Simulation summary

Within DFT-PBEsol, tetragonal (P42/nmc) ZrO2 with Ge on 6.25% of the cation sites (clamped to the polar phase's (001) plane at -3% biaxial strain, in its own lowest orientation, one quasi-random Zr30Ge2O64 cell) (remark: not checked against measurements) is found to have a calculated band gap Eg (counting any defect levels) of 4.1 eV.
Within HSE06 on r2SCAN+rVV10 geometries, TiO2:Ge (α-PbO2 structure, 1 Ge_Ti in the 16-f.u. cell) (stress-free, space group C2) (remark: not checked against measurements; the α-PbO2-type cell's phonons weren't tested) is found to have a calculated band gap Eg of 4.0 eV.
Within HSE06 on r2SCAN+rVV10 geometries, monoclinic (P21/c) ZrO2 with Pb on 9.38% of the cation sites and compensating vacancies on 4.69% of the O sites (stress-free, one quasi-random Zr29Pb3O61 cell) (remark: not checked against measurements) is found to have a calculated band gap Eg (counting any defect levels) of 3.9 eV.
Within HSE06 on r2SCAN+rVV10 geometries, polar orthorhombic ZrO2 (space group 29) with cation-site Ba at 3.12% and compensating O vacancies on 1.56% of the O sublattice ((001) film at 0% biaxial strain, one quasi-random Zr31BaO63 cell, uniform polarization reversal with the polar and spacer layers swapping roles) is found to have a calculated band gap Eg (at the transition state) of 5.4 eV.
Within HSE06 on r2SCAN+rVV10 geometries, ZB GaN containing 12.5% calcium and 12.5% silicon (cation basis) (stress-free, one quasi-random Ga36Ca6Si6N48 cell) (remark: this method missed its lab check) is found to have a calculated band gap Eg (counting any defect levels) of 2.7 eV.
Within DFT (LDA), Sc,F-codoped polar orthorhombic Hf0.5Zr0.5O2 (Pca2₁) with Sc on 6.25% of cation sites and F on 3.12% of anion sites (stress-free, one quasi-random Hf15Zr15Sc2O62F2 cell) (remark: not checked against measurements) is found to have a calculated band gap Eg (counting any defect levels) of 4.0 eV.
Within r2SCAN+rVV10, rock salt Al0.83Sc0.17N with La on 4.17% of the cation sites (stress-free, one quasi-random Al38Sc8La2N48 cell) (remark: the same calculation in HSE06 missed its lab check) is found to have a calculated band gap Eg (counting any defect levels) of 2.0 eV.
O-deficient, Ba-doped monoclinic Hf0.5Zr0.5O2 (P21/c), 6.25% of cation sites holding Ba and 3.12% of O sites empty for charge neutrality (stress-free, one quasi-random Hf15Zr15Ba2O62 cell) was studied in hybrid DFT (HSE06) (remark: not checked against measurements), where its calculated band gap Eg (counting any defect levels) equals 5.4 eV.
Within DFT-PBEsol, the 8-formula-unit CaTiO3 perovskite supercell with 1 Y substituted for Ca and 1 Al for Ti (one quasi-random cell, stress-free, space group P1) (remark: not checked against measurements) is found to have a calculated band gap Eg of 2.5 eV.
a parallel bilayer of GaSe-type AlS on H-MoTe2 in AbA BccB stacking (sites lettered from the bottom, anions in capitals, strained to a common lattice) was studied in HSE06 on r2SCAN+rVV10 geometries (remark: not checked against measurements), where its calculated band gap Eg equals 1.2 eV.
a parallel-stacked ZrS2 (top)/GaSe (bottom) bilayer in the AbbA CaB configuration (sites lettered from the bottom, anions in capitals, strained to a common lattice) was studied in rev-vdW-DF2 with spin-orbit coupling (remark: not checked against measurements), where its calculated band gap Eg equals 0.5 eV.
Within hybrid DFT (HSE06), wurtzite GaN with Zn on 6.25% of the cation sites and W on 2.08% of the cation sites (stress-free, one quasi-random Ga44Zn3WN48 cell) (remark: this method missed its lab check) is found to have a calculated band gap Eg (counting any defect levels) of 2.6 eV.
O-deficient, Ga-doped monoclinic Hf0.5Zr0.5O2 (P21/c), 12.5% of cation sites holding Ga and 3.12% of O sites empty for charge neutrality (clamped to the polar phase's (111) plane at +2% biaxial strain, in its own lowest orientation, one quasi-random Hf14Zr14Ga4O62 cell) was studied in HSE06 on r2SCAN+rVV10 geometries (remark: not checked against measurements), where its calculated band gap Eg (counting any defect levels) equals 5.2 eV.
wurtzite Al0.75Sc0.25N with substitutional Mg on 12.5% of cations, charge-compensated by N vacancies on 4.17% of the N sublattice (stress-free, one quasi-random Al30Sc12Mg6N46 cell) was studied in DFT (LDA) (remark: the same calculation in HSE06 missed its lab check), where its calculated band gap Eg (counting any defect levels) equals 1.4 eV.
Within DFT-PBEsol, Ce-doped Pbcn HfO2 (6.25 cat.% Ce) (clamped to the polar phase's (001) plane at -2% biaxial strain, in its own lowest orientation, one quasi-random Hf30Ce2O64 cell) (remark: not checked against measurements) is found to have a calculated band gap Eg (counting any defect levels) of 2.3 eV.
orthorhombic antipolar ZrO2 (space group No. 61, Pbca) containing lanthanum on 6.25% and niobium on 6.25% of its cation sites (stress-free, one quasi-random Zr28La2Nb2O64 cell) was studied in r2SCAN+rVV10 (remark: not checked against measurements), where its calculated band gap Eg (counting any defect levels) equals 3.5 eV.
Within DFT-PBEsol, (Ga + Cl)-doped rutile TiO2 (8-f.u. cell, 2 Ti replaced with Ga, 2 O replaced with Cl) (lowest arrangement found, stress-free, space group Cm) (remark: not checked against measurements) is found to have a calculated band gap Eg of 2.3 eV.
rhombohedral-stacked bilayer BN (Ab Bc from bottom to top) (under a vertical pressure of 1 GPa, sites lettered from the bottom, anions in capitals) was studied in rev-vdW-DF2 (remark: not checked against measurements), where its calculated band gap Eg equals 4.4 eV.
monoclinic (P21/c) HfO2 with Sn on 6.25% of the cation sites and uncompensated vacancies on 1.56% of the O sites (stress-free, one quasi-random Hf30Sn2O63 cell) was studied in HSE06 on r2SCAN+rVV10 geometries (remark: not checked against measurements), where its calculated band gap Eg (counting any defect levels) equals 3.7 eV.
AlLaO3 [No. 74] was studied in DFT-PBEsol (remark: this method missed its lab check), where its calculated band gap Eg equals 3.7 eV. As measured, AlLaO3 (rhombohedral perovskite, R-3c) has a band gap of 5.5 eV (single crystal, 300 K, VUV optical absorption).
Within HSE06 on r2SCAN+rVV10 geometries, tetragonal (P42/nmc) Hf0.5Zr0.5O2 with Sc on 6.25% of the cation sites and compensating vacancies on 1.56% of the O sites (clamped to the polar phase's (001) plane at -1% biaxial strain, in its own lowest orientation, one quasi-random Hf15Zr15Sc2O63 cell) (remark: not checked against measurements) is found to have a calculated band gap Eg (counting any defect levels) of 5.6 eV.
Within r2SCAN+rVV10, polar orthorhombic HfO2 (space group 29) with cation-site Ca at 3.12% and compensating O vacancies on 1.56% of the O sublattice ((111) film at 0% biaxial strain, one quasi-random Hf31CaO63 cell) (remark: not checked against measurements) is found to have a calculated band gap Eg (counting any defect levels) of 4.0 eV.
rock salt AlN with compensating vacancies on 2.08% of the cation sites and compensating vacancies on 2.08% of the N sites (stress-free, Al47N47 cell) was studied in DFT (r2SCAN) (remark: the same calculation in HSE06 missed its lab check), where its calculated band gap Eg (counting any defect levels) equals 1.7 eV.
Within DFT-PBEsol, Sn-doped Pbcn ZrO2 (25 cat.% Sn) (stress-free, one quasi-random Zr24Sn8O64 cell) (remark: not checked against measurements) is found to have a calculated band gap Eg (counting any defect levels) of 3.7 eV.